SevenNet-l3i5 (machine-learned potential) predicts that rhombohedral Sb (space group R-3m) has an ω_max(Γ) of the simulation cell of 150.1 cm-1.
HSE06@PBE gives monoclinic GaB4P5 (space group Cm) (+2.4% (001) biaxial strain, out-of-plane dimension fixed) a computed minimum direct band gap of 1.452 eV.
PBE gives 4H-zinc(II) sulfide (-1.6% biaxial strain parallel to (0001)) a static dielectric constant κ of 9. Measurements on unstrained ZnS (F-43m) find a static permittivity of 8.9 (300 K, oscillator fit to infrared reflectivity).
LDA predicts that rutile ruthenium oxide has a frequency of the lowest Γ-point optical mode (negative values denote imaginary frequencies) of 173.1 cm-1.
r2SCAN predicts that orthorhombic ScTaO4 (scandium orthotantalate) (space group Cmmm) (using the AlTaO4 cell parameters) (remark: doubtful) has a conduction-band effective mass of 0.73 mₑ.
AM05 gives orthorhombic SnHfO4 (space group Cmmm) (+1.6% (100) biaxial strain, out-of-plane dimension fixed) a conduction-band effective mass of 0.29 mₑ.
r2SCAN gives chalcopyrite CuInSe2 (space group I-42d) (remark: without LO-TO splitting) a highest phonon wavenumber at q = 0 (without LO–TO splitting) of 211 cm-1. Measurements on CuInSe2 (I-42d) find a highest zone-centre phonon of 212 cm⁻¹ (unpolarised far-infrared reflectivity).
PET-OMat-S+D3(BJ) (machine-learned potential) gives monoclinic AlB5N5Sb (space group Cm) a volume per atom of 13 Å³/atom.
PET-OMat-S (machine-learned potential) gives rhombohedral AuAgBr2 (space group R-3m) a volume per atom of 25 Å³/atom.
HSE06 gives rhombohedral AlGaNP (space group R3m) a computed Eg of 0.0 eV.
PET-MAD-S 1.6 (machine-learned potential) predicts that orthorhombic Zn2Ti3TaSi2 (space group Cmcm) has an E_f of -0.4 eV atom⁻¹.
PBE0 gives MoO3 (space group Cmcm) a computed minimum direct band gap of 2.570 eV. In the lab, MoO3 (orthorhombic alpha-MoO3, Pnma) shows a smallest direct gap of 3.2 eV (nanostructure, diffuse reflectance spectroscopy).
GW (G₀W₀@PBEsol) gives monoclinic HfZrO4 (hafnium zirconate) (space group Pc) a computed minimum direct band gap of 5.939 eV.
PBE+D3(BJ) gives trigonal Al3Ga5Se8 (space group P3m1) (+1% biaxial strain parallel to (0001)) a conduction-band effective mass of 0.48 mₑ.
GFN1-xTB (tight binding) predicts that GeSi9 (space group Imm2) has an orientationally averaged effective hole mass (harmonic average) of 0.284 mₑ.
PBEsol gives W2Ti2Si3Ge (space group Pmm2) (-1% biaxial strain in the (010) plane) a volume per atom of 14 Å³/atom.
MACE-MPA-0 (machine-learned potential) gives tetragonal TlTe (thallium monotelluride) (space group I4/mcm) (+1% biaxial strain parallel to (100)) a volume per atom of 35 Å³/atom. Experimentally, unstrained TlTe (I4/mcm) has a volume of 32.37 Å³/atom (diffraction).
PET-OMAD-S+D3(BJ) (machine-learned potential) predicts that cubic ZnMg3S4 (space group Pm-3m) (-2.25% (001) biaxial strain, out-of-plane dimension fixed) has a frequency of the lowest Γ-point optical mode (negative values denote imaginary frequencies) of 63.75 cm-1.
EAM (force field) predicts that tetragonal Ag3Pd3Fe2 (space group P4mm) has a Hill shear modulus of 49.02 GPa, an E_Hill of 132.0 GPa, an elastic stiffness c11 of 184.5 GPa, an elastic stiffness c12 of 126.0 GPa, an elastic stiffness c13 of 123.4 GPa and an elastic stiffness c33 of 177.4 GPa.
MACE-MPA-0 (machine-learned potential) gives tetragonal GaAuSeTe (space group P4/mmm) a frequency of the lowest Γ-point optical mode (negative values denote imaginary frequencies) of -51.78 cm-1.
PBE+D3(BJ) predicts that rhombohedral Sb2Se2Te (space group R3m) (+1.5% biaxial strain parallel to (0001)) has a cell length a of 4.169 Å, a unit cell dimension c of 28.14 Å, a density ρ of 6.225 g/cm3, an average distance from each atom to its closest neighbor of 2.923 Å, a shortest Sb–neighbor distance in the first coordination shell of 2.839 Å and a first-shell Sb bond distance (max.) of 3.020 Å. When unstrained Sb2Se2Te (R3m) is measured, a = 4.112, c = 29.495 Å (diffraction).
rev-vdW-DF2 gives BN (space group Fmm2) (+2.4% uniaxial strain along [100]) an orientationally averaged effective hole mass (harmonic average) of 0.946 mₑ, a strain energy per atom of 12.74 meV per atom and a uniaxial stress σ (positive in tension) of 18.97 GPa.
PBE predicts that orthorhombic Zr3HfO8 (space group Pmm2) (-1% biaxial strain parallel to (001)) has a computed Eg of 4.2 eV.
HSE06@PBE predicts that trigonal KAgCl2 (potassium dichloroargentate(I)) (space group P-3m1) has a computed Eg of 4.1 eV.